{"formula": "CaPb2F6", "sg": "P-62m, No. 189", "xc": "hybrid DFT (HSE06)", "volume [Å³/atom]": 14.5}
{"formula": "RbGaRu2O6", "sg": "P21/m", "xc": "r²SCAN+rVV10", "volume [Å³/atom]": 15.0}
{"formula": "MgMn3Co2Ni2", "sg": "Pn-3m", "xc": "DFT (r2SCAN)", "volume [Å³/atom]": 12.1}
{"formula": "Ba3Ca3GaBi2", "sg": "P-62m, No. 189", "xc": "DFT (r2SCAN)", "volume [Å³/atom]": 37.9}
{"formula": "ThHfO4", "sg": "P-4m2, No. 115", "xc": "hybrid DFT (HSE06)", "volume [Å³/atom]": 12.6}
{"formula": "NaAgZn2F6", "sg": "Fm-3m, No. 225", "xc": "DFT (r2SCAN)", "volume [Å³/atom]": 12.6}
{"formula": "YAlSi", "sg": "Cmcm", "xc": "DFT (PBE)", "volume [Å³/atom]": 19.7, "experiment": "volume = 19.57 Å³/atom (diffraction)"}
{"formula": "BaCO2F2", "sg": "C2/m, No. 12", "xc": "DFT (r2SCAN)", "volume [Å³/atom]": 18.6}
{"formula": "MgGa2Br4", "sg": "Fd-3m, No. 227", "xc": "DFT (PBE)", "volume [Å³/atom]": 33.7}
{"formula": "Rb2CeCl6", "sg": "P-3m1, No. 164", "xc": "r²SCAN+rVV10", "volume [Å³/atom]": 29.7}
{"formula": "Sn(SeO3)2 (tin(IV) selenite)", "sg": "Pa-3, No. 205", "xc": "DFT (r2SCAN)", "volume [Å³/atom]": 15.4}
{"formula": "pyrochroite manganous hydroxide", "xc": "r²SCAN+rVV10", "volume [Å³/atom]": 8.7, "experiment": "volume = 8.20 Å³/atom (300 K, diffraction)"}